Compound; Space group; Case; measured; Functional; Remark; Result
Al2Si; P4/nmm, no. 129; lattice parameters set to Mg2Si values; -; vdW-DF2; -; density of states within about 0.2 eV of the Fermi level 0.454 states/eV per atom
ZrTiNbN3; P312; -; -; DFT-PBEsol; -; bulk modulus 279 GPa
CaRuP; P4/nmm, no. 129; -; -; PET-OMat-S (machine-learned potential); -; volume 19.3 Å³/atom
Sc3NiCu2; Cmmm, no. 65; (001) biaxial strain, ε = -1.5%; -; DFT-PBEsol; -; "density of states within about 0.2 eV of the Fermi level 0.685 states/eV per atom; mean in-plane stress, positive in tension -2.225 GPa"
LiFeSn2O6; R3, no. 146; -; -; GW (G0W0 from r²SCAN); not the ground state; theoretical band gap 3.63 eV
Hf2Zr3Zn; P4/mmm, no. 123; -; -; PET-OMat-S (machine-learned potential); without LO-TO splitting; highest zone-center phonon frequency 177 cm-1
Cs2Ni3Se4; Fmmm, no. 69; -; -; DFT-PBEsol; -; elastic Debye temperature 152.0 K
CsGaAsH; P3m1, no. 156; -; -; DFT-r2SCAN; -; mean electron effective mass 0.10 m_e
NiS; R-3m; -; NiS (hexagonal NiAs-type, low-temperature phase, P63/mmc): band gap = 0.15 eV (single crystal, optical reflectivity); DFT (LDA); -; theoretical band gap 0.00 eV
Al5As4Sb; Imm2, no. 44; -; -; GFN1-xTB (tight binding); -; lowest optical phonon at the zone centre (negative if imaginary) -28.32 cm⁻¹
Hf2VS3Te3; P3m1, no. 156; lattice parameters set to Hf2NbS3Te3 values; -; EV93; -; "density of states within about 0.2 eV of the Fermi level 0.443 states/eV per atom; spin polarisation near the Fermi level 50.94 %; largest spin moment on one atom 1.591 μB"
NbVF6; I4/mmm, no. 139; -; -; DFT-HSE06; -; largest spin moment on one atom 2.404 μB